alpha-Ta(110) surface, 9.3 Å thick layer
functional: r2SCAN
calculated E_g: 0.00 eV
experiment: bulk Ta (Im-3m): band gap 0 eV (a metal, no gap)

ordered ScGa0.5Al0.5O3 (space group #146)
functional: PBEsol
calculated E_g: 4.76 eV

TiAl(010) surface (space group #12), 10.2 Å thick layer
functional: r2SCAN
calculated E_g: 0.00 eV
experiment: bulk TiAl (P4/mmm): band gap 0 eV (metallic, no gap)

3R-MoSSe, 2D form, 3-layer
functional: r2SCAN
calculated E_g: 0.37 eV
experiment: MoSSe (P3m1): band gap 1.96 eV (film, 1 layer, 13 K, scanning tunnelling spectroscopy)

In4GaP5 (space group Imm2), (100) surface, 4.1 Å film
functional: PBEsol
calculated E_g: 1.70 eV
experiment: bulk Ga0.2In0.8P (alloy, F-43m): band gap 1.54 eV (single crystal, 300 K, direct, absorption)

In3P2As(11-20) surface (space group #156), 8.5 Å thick layer
functional: PBE
calculated E_g: 1.06 eV

InGaAlN3(001) surface (space group #4), 4.9 Å thick layer
functional: HSE06@PBE
calculated E_g: 2.43 eV

AlBN2(11-20) surface (space group #160), 8.5 Å thick layer
functional: PBE+D3
calculated E_g: 2.36 eV

ordered Sn0.5Ge0.5Sb2Te2Se2, 2D form
functional: HSE06
calculated E_g: 0.51 eV

CsRbSnF6 (space group P3m1), (11-20) surface, 9.3 Å film
functional: PBEsol
calculated E_g: 5.07 eV

AgCl (space group P63mc), (10-10) surface, 3.6 Å film
functional: HSE06@PBE
calculated E_g: 3.30 eV
experiment: bulk AgCl (Fm-3m): band gap 3.2 eV (298 K)

NaS2 (space group #122)
functional: optB88-vdW
calculated E_g: 1.95 eV